Calculations on LaMo5 (space group #123) with PBEsol yield a V/N of 17.6 Å^3/atom.
With AM05, we obtain for AsIn3S3 (space group #8) (+4.5% uniaxial strain along [001]) a V/N of 29.4 Å^3/atom.
Calculations on MgZn3O4 (space group Cmmm) (-1.6% uniaxial strain along [100]) with vdW-DF-cx yield a V/N of 9.7 Å^3/atom.
With HSE06, we obtain for ScGa2 (space group Cmcm) a V/N of 18.5 Å^3/atom. Experiment gives ScGa2 (Imma) a volume of 18.06 Å³/atom (diffraction).